LiLa₄CuO₈ (Cmmm) / r2SCAN meta-GGA / V/N 13.1 A^3/atom; vs experiment: volume = 12.96 Å³/atom (diffraction)
Mn₂FeNbO₆ (R3) / r2SCAN+U / V/N 11.2 A^3/atom
Ba₃Y₂O₆ (I4/mmm) / r2SCAN meta-GGA / V/N 18.7 A^3/atom
ZnBeSe₂ (I4̄2d) / r2SCAN meta-GGA / V/N 19.8 A^3/atom
La₃BeCrS₇ (P6₃) / r2SCAN meta-GGA / V/N 22.4 A^3/atom
InMoF₆ (R3̄) / r2SCAN+U / V/N 14.4 A^3/atom
Sr₂FeNbO₆ (strontium iron niobate) (P2₁/c) / r2SCAN+U / V/N 12.5 A^3/atom
BaSm2PtO5 (P4/mbm) / r2SCAN meta-GGA / V/N 14.7 A^3/atom; vs experiment: volume = 14.64 Å³/atom (diffraction)
4M-yttrium fluoroselenide / r2SCAN meta-GGA / V/N 21.4 A^3/atom; vs experiment: volume = 21.41 Å³/atom (diffraction)
AsTeS₂ (P1) / r2SCAN+rVV10 / V/N 29.1 A^3/atom
Na₃LiP₂O₇ (C222₁) / r2SCAN meta-GGA / V/N 11.7 A^3/atom
Cu2MgSiS4 (I-42m) / r2SCAN meta-GGA / V/N 18.6 A^3/atom; vs experiment: Cu2MgSiS4 (Pmn21): volume = 18.83 Å³/atom (293 K, diffraction)